When vanadium selenide (V₂Se) [P4/nmm, tetragonal] is calculated with HSE12+SOC, the calculated band gap Eg is 0.00 eV.
We ran r²SCAN on Y2SiTe [P4/mmm] and found that its calculated band gap Eg is 0.00 eV.
When RbHI₂ [I4/mcm, tetragonal] is calculated with HSE06, the calculated band gap Eg is 4.78 eV.
When yttrium scandium indium nitride (YScIn₂N₄) [P4/mmm, tetragonal] is calculated with revM11, the calculated band gap Eg is 5.71 eV.
When NaInS2 [C2] is calculated with TASK, the calculated band gap Eg is 3.24 eV. As measured, NaInS2 (R-3m) has a band gap of 2.3 eV.
When W2Ti2GeSi7 [P4mm] is calculated with HSEsol, the calculated band gap Eg is 0.00 eV.
We ran evGW0@r²SCAN on In₂Al₃As₄Sb [Cm, monoclinic] and found that its calculated band gap Eg is 1.69 eV.
When rubidium manganese iodide (Rb₂MnI₄) [I4/mmm, tetragonal] ((001) in-plane biaxial strain of -2.25%, no out-of-plane cell relaxation) is calculated with LDA, the calculated band gap Eg is 1.93 eV.
We ran TASK on LiGaS2 [I-42d] and found that its calculated band gap Eg is 4.68 eV. In the lab, LiGaS2 (Pna21) shows a band gap of 3.93 eV (300 K, optical absorption).
We ran HSE06 on alpha-vanadium pentoxide [Pmmn, orthorhombic] (+0.5% (001) biaxial strain) and found that its calculated band gap Eg is 3.35 eV. In the lab, unstrained V2O5 (Pmmn) shows an optical gap of 2.31 eV (powder, diffuse reflectance).
We ran r²SCAN+SOC on TiCu2 [P6/mmm] (on the lattice of TiAg2) and found that its calculated band gap Eg is 0.00 eV.
We ran PBEsol+D3(BJ) on Ga₄Al₂P₃As₃ [P4̄m2, tetragonal] (+3% [100] uniaxial strain) and found that its calculated band gap Eg is 1.13 eV.
When lithium lanthanum tin oxide (LiLaSn₂O₆) [R3, rhombohedral] is calculated with HSE06, the calculated band gap Eg is 4.05 eV.
When La₂Au₂S₅O [P1, triclinic] is calculated with PBEsol, the calculated band gap Eg is 0.74 eV.
We ran r²SCAN on ordered MoSn₁.₅Ge₀.₅ [Fmm2, orthorhombic] and found that its calculated band gap Eg is 0.00 eV.
When intermetallic Ta₂WV [P4/mmm, tetragonal] is calculated with PBEsol, the calculated band gap Eg is 0.00 eV.